Al3P2As (P3m1) | PBE | theoretical energy gap 1.37 eV
trigonal zinc silicon nitride (P3m1, no. 156), under biaxial strain of +2.4% in the (0001) plane | GW (G₀W₀@PBE) | theoretical energy gap 1.40 eV
orthorhombic ordered Sn0.75Ge0.25O2 (Immm, no. 71), [010]–[100] shear strain: +0.75% | HSE06@PBE | theoretical energy gap 2.43 eV
tetragonal PtCoMn2 (P4/mmm, no. 123) | WC | theoretical energy gap 0.00 eV
rock-salt NaCl (Fm-3m), -1.5% uniaxial strain along [111] | HSE06@PBE | theoretical energy gap 6.47 eV; vs measured: unstrained NaCl (Fm-3m): band gap 8.5 eV
rhombohedral cesium cobalt trichloride (R-3m, no. 166) | PBEsol (remark: not the ground state) | theoretical energy gap 0.00 eV
zinc-blende ZnS (F-43m), +1% biaxial strain in the (111) plane, other dimensions held | revPBE | theoretical energy gap 2.23 eV; vs measured: unstrained ZnS (zincblende, F-43m): band gap 3.66 eV (300 K, direct)
tetragonal PbSi7 (I-42m, no. 121), lattice fixed to that of GeSi7 | GFN1-xTB (tight binding) | theoretical energy gap 0.00 eV
GaAl2Sb3 (Imm2) | HSE06 | theoretical energy gap 1.46 eV
BaHfO2S (P4/mmm), on the lattice of PbHfO2S | HSE06@PBE | theoretical energy gap 3.42 eV
tetragonal Zn2Mn3Cr3C2 (P4mm, no. 99) | r2SCAN+rVV10 | theoretical energy gap 0.00 eV
cubic SnHfPb2O6 (Fm-3m, no. 225) | revPBE | theoretical energy gap 2.42 eV
indium(I) iodide, nanosheet, biaxially strained in plane by -0.8% | HSEsol | theoretical energy gap 2.52 eV
MgCdTe2 (P-4m2), +1.2% uniaxial strain along [001] | PBE0@PBE | theoretical energy gap 2.92 eV
tetragonal InAuTe2 (I4/mcm, no. 140) | rSCAN | theoretical energy gap 0.00 eV
orthorhombic NiPdCoRu (Pmmm, no. 47), under biaxial strain of +3% in the (001) plane | PBEsol | theoretical energy gap 0.00 eV
HfSnS4 (P-3m1), +1.6% biaxial strain in the (0001) plane | GW (G₀W₀@PBE) | theoretical energy gap 1.79 eV
Si5GeP8 (Pm) | LDA | theoretical energy gap 0.00 eV
monoclinic ordered In0.5Ga0.5Te0.5Se0.5 (P2/m, no. 10), 1 GPa | PBE | theoretical energy gap 0.00 eV
hexagonal zinc telluride (P6_422, no. 181) | PBE | theoretical energy gap 0.28 eV; vs measured: ZnTe (F-43m): band gap 2.26 eV (bulk)
rhombohedral GaScO3 (R-3, no. 148) | GLLB-SC | theoretical energy gap 6.98 eV
monoclinic Ni2AuPtSi4 (Pm, no. 6) | revPBE | theoretical energy gap 0.00 eV
rhombohedral ordered LiTa0.5Nb0.5O3 (R-3, no. 148), uniaxial strain ∥ [1-100]: +0.8% | HSE06@PBE | theoretical energy gap 4.71 eV
wurtzite cadmium selenide (P6_3mc, no. 186) | HSE06 | theoretical energy gap 1.61 eV; vs measured: band gap 1.74 eV (α, 298 K)
trigonal SnPb2S3 (P-3m1, no. 164) | SCAN (remark: doubtful: the gap is so narrow that the bands may be crossed or inverted) | theoretical energy gap 0.14 eV
monoclinic Ge2SiN4 (Pm, no. 6), uniaxial strain ∥ [010]: +2% | PW91 | theoretical energy gap 3.01 eV
cubic GaW3N (Pm-3m, no. 221) | LDA (VWN) | theoretical energy gap 0.00 eV
wurtzite magnesium telluride (P6_3mc, no. 186), under biaxial strain of -1.5% in the (10-10) plane | HSE06@PBE | theoretical energy gap 3.15 eV; vs measured: unstrained MgTe (β, wurtzite, P63mc): band gap 3.49 eV (direct)
Sr2NiWO6 (I4/m) | PBEsol+U (remark: not the ground state) | theoretical energy gap 2.68 eV; vs measured: band gap 3.17 eV (powder, diffuse reflectance)
trigonal ZnCd2Te3 (P3m1, no. 156), under biaxial strain of -3.6% in the (0001) plane | GW (G₀W₀@PBE) | theoretical energy gap 1.11 eV
Sc3AlN4 (P-43m) | GW (G₀W₀@PBE) | theoretical energy gap 3.50 eV
WNbTe3S, nanosheet | HSE03 | theoretical energy gap 0.00 eV